Calculated properties

Crystal & Symmetry & Case & Functional & Volume per atom [A^3/atom] & observed \\
\hline
NASICON-type SrZr4(PO4)6 & - & - & r²SCAN & 15 & - \\
monoclinic RbAuBr5 & #15 & - & r²SCAN+rVV10 & 32 & - \\
Gd2Mo0.5Ti1.5O7 & #88 & statistically disordered mixed crystal & r²SCAN+U & 12 & - \\
Lu1.5Gd0.5O3 & #206 & statistically disordered mixed crystal & r²SCAN & 14 & - \\
MgSi0.75Ge0.25N2 & #33 & statistically disordered mixed crystal & r²SCAN & 11 & - \\
orthorhombic PNF2 & #36 & - & r²SCAN+rVV10 & 13 & volume = 14.20 Å³/atom (diffraction) \\
scheelite-type BaMoO4 & #88 & - & r²SCAN & 17 & volume = 16.67 Å³/atom (298 K, diffraction) \\
Sc0.65In0.35NbO4 & P2/c & random alloy & r²SCAN & 12 & - \\